{"compound": "cubic Ba4Cu3Ge20", "space_group": "Pm-3n, cubic", "method": "r2SCAN+D4", "vL [km s⁻¹]": 4.31, "vT [km s⁻¹]": 2.37, "characteristic Debye temperature Θ [K]": 278, "experiment": "Debye temperature = 258 K (clathrate, single crystal, single-crystal X-ray diffraction)"}
{"compound": "tetragonal yttrium nickel borocarbide", "space_group": "I4/mmm, tetragonal", "method": "r2SCAN", "vL [km s⁻¹]": 7.01, "vT [km s⁻¹]": 3.64, "characteristic Debye temperature Θ [K]": 545, "experiment": "Debye temperature = 525 K (body-centred tetragonal borocarbide, single crystal, from elastic constants, resonant ultrasound spectroscopy)"}
{"compound": "hexagonal Ti2AlN", "space_group": "P63/mmc, hexagonal", "method": "r2SCAN", "vL [km s⁻¹]": 8.86, "vT [km s⁻¹]": 5.47, "characteristic Debye temperature Θ [K]": 762, "experiment": "longitudinal speed of sound = 8.7 km/s (polycrystal, ultrasonic pulse echo), transverse speed of sound = 5.328 km/s (polycrystal, resonant ultrasound spectroscopy), Debye temperature = 730 K (polycrystal, from elastic constants, ultrasonic pulse echo)"}
{"compound": "chalcopyrite copper gallium diselenide", "method": "BEEF-vdW", "vL [km s⁻¹]": 4.16, "vT [km s⁻¹]": 2.26, "characteristic Debye temperature Θ [K]": 260, "experiment": "Debye temperature = 280 K (chalcopyrite)"}
{"compound": "zinc-blende gallium arsenide", "method": "optB86b-vdW", "vL [km s⁻¹]": 4.81, "vT [km s⁻¹]": 2.83, "characteristic Debye temperature Θ [K]": 325, "experiment": "longitudinal speed of sound = 5.12 km/s, transverse speed of sound = 3.35 km/s (300 K), Debye temperature = 344 K (0 K)"}
{"compound": "D03 triiron silicide", "method": "vdW-DF3-opt2", "vL [km s⁻¹]": 6.94, "vT [km s⁻¹]": 3.70, "characteristic Debye temperature Θ [K]": 548, "experiment": "Debye temperature = 501 K (from elastic constants at 0 K)"}
{"compound": "bcc chromium", "method": "optB88-vdW", "vL [km s⁻¹]": 7.00, "vT [km s⁻¹]": 4.09, "characteristic Debye temperature Θ [K]": 588, "experiment": "longitudinal speed of sound = 6.65 km/s (isotropic), transverse speed of sound = 4.03 km/s (isotropic), Debye temperature = 600 K (bulk value)"}
{"compound": "hexagonal close-packed ruthenium", "method": "revPBE", "vL [km s⁻¹]": 6.78, "vT [km s⁻¹]": 3.97, "characteristic Debye temperature Θ [K]": 544, "experiment": "longitudinal speed of sound = 6530 m/s (hcp, 293 K), transverse speed of sound = 3740 m/s (hcp), Debye temperature = 600 K (0 K)"}
{"compound": "cubic nickel", "space_group": "Fm-3m, cubic", "method": "r2SCAN+D4", "vL [km s⁻¹]": 6.33, "vT [km s⁻¹]": 3.45, "characteristic Debye temperature Θ [K]": 519, "experiment": "longitudinal speed of sound = 6.04 km/s (polycrystal, 295 K), transverse speed of sound = 3.13 km/s (polycrystal), Debye temperature = 456 K (bulk)"}
{"compound": "orthorhombic I", "space_group": "Cmce", "method": "LDA", "vL [km s⁻¹]": 2.50, "vT [km s⁻¹]": 1.48, "characteristic Debye temperature Θ [K]": 128, "experiment": "Debye temperature = 105 K (calorimetric, at T about half the Debye temperature)"}
{"compound": "hcp hafnium", "method": "rVV10", "vL [km s⁻¹]": 3.78, "vT [km s⁻¹]": 2.08, "characteristic Debye temperature Θ [K]": 243, "experiment": "longitudinal speed of sound = 3840 m/s (polycrystal), transverse speed of sound = 2000 m/s, or 2 km/s (hcp), Debye temperature = 252 K (hex)"}
{"compound": "K2NiF4-type distrontium ruthenate", "method": "LAK", "vL [km s⁻¹]": 6.51, "vT [km s⁻¹]": 3.63, "characteristic Debye temperature Θ [K]": 494, "experiment": "Debye temperature = 417 K (polycrystal, calorimetric, low-temperature limit, fit 4-12 K, relaxation calorimetry)"}
{"compound": "α-samarium", "method": "vdW-DF2", "vL [km s⁻¹]": 3.05, "vT [km s⁻¹]": 1.73, "characteristic Debye temperature Θ [K]": 174, "experiment": "longitudinal speed of sound = 2.875 km/s (293 K), transverse speed of sound = 1.618 km/s (293 K), Debye temperature = 169 K (α, 0 K, from elastic constants)"}
{"compound": "tetragonal thallium monoselenide", "method": "PBE", "vL [km s⁻¹]": 2.06, "vT [km s⁻¹]": 1.08, "characteristic Debye temperature Θ [K]": 112, "experiment": "Debye temperature = 180 K (tetragonal)"}
{"compound": "L21 Ni2HfSn", "method": "r2SCAN+D3", "vL [km s⁻¹]": 4.69, "vT [km s⁻¹]": 2.27, "characteristic Debye temperature Θ [K]": 304, "experiment": "Debye temperature = 280 K (Heusler)"}
{"compound": "rhombohedral LiSn2As2", "space_group": "R-3m, rhombohedral", "method": "r2SCAN+D4", "vL [km s⁻¹]": 3.37, "vT [km s⁻¹]": 1.74, "characteristic Debye temperature Θ [K]": 192}